DFT results

crystal & symmetry & system & theory & remark & result & experimental value \\
\hline
WCu & P4/mmm & (110) surface, 11.2 Å film & PET-OMAD-S (machine-learned potential) & - & surface energy 2.70 J/m^2 & - \\
ScInN2 & R-3m & C substituting for N, 1 in 14 & DFT (PBEsol) & doubtful: the moment doesn't fit the electron count, so bands are partly filled on this k-mesh & net spin magnetic moment per cell 0.703 μ_B; largest atomic spin magnetic moment 0.133 μ_B & - \\
Fe2Ni3 & Immm & (001) surface, 6.3 Å film & DFT (PBE) & - & density of states within about 0.2 eV of the Fermi energy 1.125 states/eV per atom; spin polarization around the Fermi energy -74.24 %; largest atomic spin magnetic moment 2.790 μ_B & - \\
calcium fluoride & - & (010) slab, ca. 8 Å thick & PBE0@PBE & - & VBM depth below vacuum 10.18 eV & - \\
δ-titanium hydride & Fm-3m & - & PET-MAD-S 1.6 (machine-learned potential) & - & formation energy per atom -0.52 eV/atom & formation enthalpy = -144.4 kJ/mol (powder, experimental value quoted from a compilation) \\
ScAlBr5Cl & P1 & - & PET-OMat-S (machine-learned potential) & - & incompressibility 24 GPa & - \\
Fe1 Pt3 & P4/mmm & neutral Pt monovacancy (site 2 of 2), 32-atom cell, Pt-rich growth conditions & SevenNet-0 (machine-learned potential) & - & ΔE_f 1.21 eV & - \\
Mn1 Sb2 Se4 & P-1 & neutral native Sb interstitial, 28-site supercell, all Δμ = 0 relative to the elemental phases & rVV10 & not the ground state; doubtful: the cell, or its vacuum, may be too small for this result & ΔE_f 1.67 eV & - \\